Task: estimate the HSE06 result for KInAs (space group C2/m).
Answer: calculated bandgap 0.8 eV

Task: estimate the HSE06 result for KRbTiCl5 (space group Pmmm) (1 + 1 superlattice).
Answer: max. atomic spin moment ms 0.885 μB

Q: What does PBEsol give for Cr4AlGa (space group P4/mmm) (1 + 1 superlattice) (remark: doubtful)?
A: The calculated bandgap is 0.0 eV.

Task: estimate the PET-OMat-S (machine-learned potential) result for MgPtAl (space group P6_3/mmc, #194).
Answer: E_form -0.8 eV atom⁻¹

Q: What does r2SCAN+D3(BJ)+SOC give for C54 TiSi2 (space group Fddd)?
A: The electronic density of states near the Fermi level (within about 0.4 eV) is 0.332 states/eV per atom.

Q: What does HISS give for AgAu (space group Pmma, #51) (periodic 1/1 multilayer)?
A: The volume is 18 A^3/atom.

Q: What does PBEsol give for WN2 (space group P-6m2, #187)?
A: The volume is 9 A^3/atom.
Experiment gives WN2 (R-3m) a volume of 13.18 Å³/atom (diffraction).

Task: estimate the r2SCAN result for Hf2Zr2CN2 (space group I-4m2, #119) (periodic 1/1 multilayer).
Answer: electronic density of states near the Fermi level (within about 0.4 eV) 0.502 states/eV per atom

Task: estimate the PBEsol result for YAgO2 (space group P63/mmc).
Answer: volume 16 A^3/atom

Task: estimate the PBEsol result for V5Pt (space group Cmmm, #65).
Answer: E_form -0.3 eV atom⁻¹

Q: What does SevenNet-0 (machine-learned potential) give for LaYTa2O8 (space group P2) (1 + 1 superlattice)?
A: The Voigt–Reuss–Hill shear modulus is 54.79 GPa, the VRH Young's modulus is 142.7 GPa, the max. Γ phonon freq. (computed cell) is 771.5 cm⁻¹, the Poisson's ratio (Voigt–Reuss–Hill average) is 0.302, the longitudinal acoustic velocity (polycrystalline average) is 5.113 km/s and the transverse sound velocity vt of the polycrystalline aggregate is 2.723 km/s.

Q: What does r2SCAN give for Pd2Pt2NiCu3 (space group P4mm, #99) (periodic 1/1 multilayer)?
A: The magnetic moment per atom is 0.2 μB per atom.